Calculated properties

Formula	Symmetry	Case	Theory	Remark	Result	measured
NbSiO$_4$	C2	-	r2SCAN meta-GGA	-	formation energy -2.87 eV/atom	-
ZnFeVO$_4$	Imma	-	r²SCAN+U	not an altermagnet	spin polarisation of the current along its most favourable direction 0.00 %; max. AM spin splitting 0.00 eV; mean altermagnetic spin-splitting energy ⟨ΔE⟩ 0.000 eV	-
Na2HfS3	Fddd	-	r²SCANh	-	calculated energy gap 3.02 eV	-
BaZnSnSe4	P4mm	-	r2SCAN meta-GGA	-	calculated energy gap 0.00 eV	BaZnSnSe4 (orthorhombic): band gap 1.88 eV
Ni$_3$GaAs$_3$	Pm	-	r²SCAN+rVV10	-	mean atomic volume 15.2 Å³ per atom	-
Cs$_4$AgAu$_3$	Im$\bar{3}$m	-	r2SCAN meta-GGA	-	total magnetic moment per atom 0.00 Bohr magnetons per atom	-
CrRhSn$_2$	P$\bar{3}$m1	-	r2SCAN meta-GGA	-	mean atomic volume 19.3 Å³ per atom	-
Mn$_2$MoO$_5$	I4$_1$/amd	-	HSE06 hybrid DFT	-	HSE06 mean altermagnetic band splitting 0.055 eV	-
Ca4O3	P4/mmm	-	r2SCAN meta-GGA	the magnetic order is undecided	max. atomic moment 0.11 μB; μ$_{0M}$ 0.02 T; abs((N_↑ − N_↓)/(N_↑ + N_↓)) at E$_F$ 47 %	-
ScW2	Fd-3m	-	r2SCAN meta-GGA	-	total magnetic moment per atom 0.00 Bohr magnetons per atom	-
AuNbSbTe$_4$	Pnma	-	r²SCAN+rVV10	-	formation energy -0.27 eV/atom	-
HfMoFeCo3Al2	Pmm2	-	DFT (PBEsol)	-	shear elastic modulus 95 GPa; tensile modulus 247 GPa	-
LiZnIn$_3$Bi$_4$	P$\bar{4}$3m	-	r²SCAN+rVV10	-	mean atomic volume 32.4 Å³ per atom	-
Ba$_3$Fe$_4$Zn$_2$As$_4$P$_2$	I4/mmm	-	r2SCAN meta-GGA	-	total magnetic moment per atom 0.00 Bohr magnetons per atom	-
ScW$_2$Ge	P4$_2$/n	-	r2SCAN meta-GGA	-	mean atomic volume 16.8 Å³ per atom	-
pyrite-type platinum diantimonide	Pa$\bar{3}$	without spin polarization	r²SCAN+rVV10	-	formation energy -0.53 eV/atom	PtSb2 (Pa-3): formation enthalpy -159.6 kJ/mol (powder, high-temperature direct synthesis calorimetry)